Calculated properties

Hf$_2$Si$_2$PI in P4mm, -2% uniaxial strain along [001]
functional: AM05
density of states N(E) averaged over approximately E$_F$ ± 0.2 eV: 0.201 states/eV per atom

YAl$_4$N$_5$ in I4/mmm
functional: AM05
cell volume per atom: 10 Å3/atom

LaTeF in P4/nmm
functional: revPBE
m$_e$*: 0.43 m0

InAl$_3$P$_2$As$_2$ in Pm
functional: PBE
cell volume per atom: 23 Å3/atom

Sc$_2$AlN$_3$ in I4/mmm, +3% uniaxial strain along [110]
functional: r2SCAN0
computed direct band gap: 2.544 eV

HfSi3C2Ge2 in Cm
functional: PBE
density of states N(E) averaged over approximately E$_F$ ± 0.2 eV: 0.126 states/eV per atom

La$_2$PbTiO$_6$ in R-3
functional: LDA
computed band-gap energy: 2.1 eV

Mg3Au in P63/mmc, +0.8% biaxial strain in the (0001) plane
functional: SevenNet-l3i5 (machine-learned potential)
cell volume per atom: 21 Å3/atom
experiment: unstrained Mg3Au (P63/mmc): volume = 19.72 Å³/atom (diffraction)

NbSn$_3$S$_4$Se$_4$ in Pm
functional: PET-OMat-S (machine-learned potential)
remark: doubtful: it includes the strain energy of another functional's geometry
heat of formation: -0.3 eV atom⁻¹

B$_2$NSb in R3m
functional: PBEsol
theoretical density: 5.531 g/cm3
average nearest-neighbour interatomic distance: 1.774 angstrom
unit-cell parameter a: 3.195 angstrom
unit-cell parameter c: 16.03 angstrom
average of the 4 shortest interatomic distances from the Sb site: 2.174 angstrom

monoclinic Nb$_6$C$_5$ in C2/m, -1.2% uniaxial strain along [100]
functional: PBE
computed band-gap energy: 0.0 eV
experiment: unstrained Nb6C5 (phase not stated): band gap = 0 eV (a metal, no gap)

TaInO$_2$ in P-6m2
functional: PBE
theoretical density: 9.464 g/cm3
average nearest-neighbour interatomic distance: 2.210 angstrom
unit-cell parameter a: 3.001 angstrom
unit-cell parameter c: 7.371 angstrom
average of the 3 shortest interatomic distances from the O site: 2.134 angstrom

L10 CuNi, +1% uniaxial strain along [100]
functional: MEAM (force field)
lowest optical phonon frequency at Γ (imaginary shown as negative): 186.1 cm⁻¹

W$_3$MoS$_2$Se$_6$ in P3m1
functional: LDA
m$_e$*: 0.67 m0

rock salt LaSe in Fm-3m
functional: PBEsol
cell volume per atom: 28 Å3/atom
experiment: volume = 27.65 Å³/atom (diffraction)

SrPd$_2$Ge$_2$ in I4/mmm, on the lattice of SrNi2Ge2
functional: r2SCAN
density of states N(E) averaged over approximately E$_F$ ± 0.2 eV: 0.563 states/eV per atom